DFT results

rigid-ion Morse (force field) predicts that ZnAl2O4 spinel (uniaxial strain ε = +1% along [110]) has a V/N of 9.4 Å^3/atom. In experiments on unstrained ZnAl2O4 (Fd-3m), the volume is 9.46 Å³/atom (diffraction). hybrid DFT (HSE06) predicts that the rubidium zinc tin telluride Rb2ZnSnTe4 (I-42m) has a V/N of 36.4 Å^3/atom.